DFT results

We ran r²SCAN+rVV10 on double perovskite AgBa$_2$IO$_6$ and found that its cell volume per atom is 14.9 Å³ per atom.
We ran HSE06 hybrid DFT on Tl$_2$UO$_4$ (thallium uranate) (space group Cmce, #64) and found that its calculated VBM–CBM gap is 3.28 eV.
When BePb$_7$I$_{16}$ (space group Cm, #8) is calculated with r²SCAN+rVV10, the ΔH$_f$ is -0.69 eV per atom.
We ran HSE06+D3 on SiPS (space group Pnna) and found that its calculated VBM–CBM gap is 2.68 eV.
When diamond (C), doped with 10^19.5 cm⁻³ B, grown at 1700 °C is calculated with HSE (25% exact exchange, 33% in cubic BN) defect energies in mass action, the log10 of the free hole concentration p in cm⁻³ is 17.87, the log10 of the solubility limit in cm⁻³ is 19.82 and the dopant chemical potential relative to saturation is -0.231 eV.
We ran PBEsol on Si: the Si(001) surface with 1 B, 2 P and 1 H added, structure 17d547 and found that its energy change from the start is -1.95 eV.
We ran r²SCAN+rVV10 on NaMgScBr6 (space group C2) and found that its ΔH$_f$ is -1.82 eV per atom.
We ran DFT (PBEsol) on ⅔ CN + ⅓ CCH on the C face of 3C-SiC(111) at −1% strain and found that its energy of grafting is 0.693 eV per site.
When NbAu$_3$Se$_4$ (space group P-43m, #215) is calculated with the study of doping limits (r²SCAN+rVV10, against HSE06's band edges), the E$_C$ − E$_F$ at the n-type doping limit is 0.85 eV, the p-type dopability limit above the valence band edge is -0.58 eV and the lesser of the p-type doping limit above E$_V$ and the n-type doping limit below E$_C$ is -0.58 eV.
We ran r2SCAN meta-GGA on LiOH (space group P42) and found that its calculated E$_g$ (direct) is 5.48 eV.
Experiment gives LaWN3 (R3c) a band gap of 1.2 eV (powder). When rhombohedral lanthanum tungsten nitride is calculated with HSE06 hybrid DFT, the calculated VBM–CBM gap is 1.98 eV.
When Al2O3: the α-Al2O3(0001) surface with 2 Cl and 2 H added, structure bb1125 is calculated with r2SCAN meta-GGA, the energy change from the start is -0.10 eV.
When SnK$_4$Se$_4$ (space group Pnma, #62) is calculated with HSE06 hybrid DFT, the calculated E$_g$ (direct) is 2.67 eV.
When HfO2: the (−111) surface of monoclinic HfO2 with 2 F and 2 H added, and 1 O removed, structure 59d949 is calculated with r2SCAN meta-GGA, the energy change from the start is -3.43 eV.
We ran r²SCAN+rVV10 on CdSc2S4 (space group Fd-3m) and found that its calculated density is 3.55 g/cm3, its formation energy ΔE$_{cp}$ relative to the most competing phases is -22 meV/atom and its atomization energy per atom is 4.98 eV per atom.
When the Rh$_5$ZrCsAs$_2$ (0 0 1) surface (space group P4/mmm, #123) (another termination) is calculated with DFT (PBE), the surface energy is 0.48 J/m².